compound  symmetry  case  functional  remark  volume per atom [Å^3/atom]  experiment
Ta2CN  P3m1  (0001) in-plane biaxial strain of -3%  r²SCAN+rVV10  -  12.9  -
InAl4Sb5  Cm  -  SevenNet-l3i5 (machine-learned potential)  -  31.4  -
Zr3Pt2  P-3m1  -  PET-MAD-S 1.6 (machine-learned potential)  doubtful: it relaxed to a cell whose proportions differ from the given one's by over 8%  21.1  -
Sc2SeS  P6_3/mmc  -  MACE-MPA-0 (machine-learned potential)  -  19.2  -
Li2CdSnBr6  R3  (10-10) in-plane biaxial strain of +1.5%  HSE06 hybrid DFT  -  28.4  -
Sn3Pt2S8Se2  P3m1  -  r²SCAN+D3(BJ)  -  21.8  -
TiAsTe  C2/m  -  BEEF-vdW  -  20.8  TiAsTe (Immm): volume = 20.00 Å³/atom (153 K, diffraction)
Ca2SeTe  P-6m2  -  rMS-RPBEl  -  38.0  -
Ni2In-type CaF2  P63/mmc  -  r²SCAN+D4  -  11.9  CaF2 (Fm-3m): volume = 13.58 Å³/atom (diffraction)
ScSeF  C2/m  +1.5% biaxial strain in the (001) plane  rVV10  -  18.7  -
Mg3HgS2Se2  Pmm2  -  PET-OMAD-S (machine-learned potential)  -  24.9  -
GdY3O4F4  Cm  -  HSE06 hybrid DFT  -  13.3  -